First-principles data

| Crystal | Symmetry | Case | Theory | Volume per atom [Å3/atom] | lab value |
|---|---|---|---|---|---|
| Ca2SnGeF8 | P4mm | at 1 GPa | rVV10 | 13.9 | - |
| beta-trisilicon tetranitride | P6_3/m | - | MACE-MPA-0 (machine-learned potential) | 10.6 | volume 10.40 Å³/atom (295 K, diffraction) |
| wurtzite InP | P63mc | - | PBEsol | 25.4 | InP (F-43m): volume 25.27 Å³/atom (diffraction) |
| pyrite platinum diphosphide | - | - | PBEsol | 15.4 | volume 15.40 Å³/atom (diffraction) |
| rutile stannic oxide | P4_2/mnm | - | AM05 | 12.5 | volume 11.91 Å³/atom (diffraction) |
| ordered ZrSe0.5Te1.5 | P-3m1 | P-3m1 ordering, 5% unlike pairs | PBE+D3(BJ) | 28.0 | - |
| SnHfSr2O6 | Fm-3m | - | PBE | 14.1 | - |
| ordered Ta0.25Nb0.75O2 | Cmmm | uniaxially strained by -1% along [001] | PBEsol | 11.6 | - |
| Ni3Cu3Sn2 | Pm | - | WC | 13.3 | - |
| WMoTe4 | P-3m1 | - | vdW-DF2 | 29.8 | - |
| TiSO5 | Pnma | biaxially strained by -0.8% in the (001) plane | PET-OMAD-S (machine-learned potential) | 13.6 | unstrained TiSO5 (Pnma): volume 12.95 Å³/atom (298 K, diffraction) |
| AuBiNAs | R3m | external pressure of 3 GPa | MACE-MPA-0 (machine-learned potential) | 21.0 | - |
| Hf2ZrTi2N5 | Cm | +2.4% biaxial strain in the (010) plane | PET-OMat-S (machine-learned potential) | 11.4 | - |
| MnNaRbO3 | Cmcm | - | PBE+U | 14.9 | - |
| PdPt3Ge2Si2 | Pm | - | PBEsol | 15.5 | - |
| bcc Fe | Im-3m | started as bcc | MEAM (force field) | 11.7 | volume 11.78 Å³/atom (diffraction) |